Simulation summary

When Cu2CoCrO4 (P-3m1) (spins up-up-down) is calculated with hybrid DFT (HSE06), the magnetization M is 0.1 μB/atom.

We ran rev-vdW-DF2 on SnReMoS6 (P3m1) and found that its magnetization M is 0.1 μB/atom.

We ran DFT (r2SCAN) on Au5Co (Cmmm) and found that its magnetization M is 0.3 μB/atom.

When MnGaGe (P4/nmm, no. 129) is calculated with DFT (PBEsol), the magnetization M is 0.6 μB/atom. Experimentally, it has a saturation moment per atom of 0.5533 μB (4.2 K, saturation magnetization).

When MnSn<sub>4</sub> (Fmmm, no. 69) is calculated with MVS, the magnetization M is 0.0 μB/atom.

When Pd<sub>3</sub>CoPtNi<sub>5</sub> (Pm, no. 6) (+3% biaxial strain parallel to (001), zero out-of-plane strain) is calculated with BEEF-vdW, the magnetization M is 0.7 μB/atom.

When Mn2NiMoO6 (R3) (at 4 GPa) is calculated with SOGGA11, the magnetization M is 0.8 μB/atom.

We ran DFT (r2SCAN) on TaMnIr2 (P4/mmm) (spins parallel) (remark: doubtful) and found that its magnetization M is 0.7 μB/atom.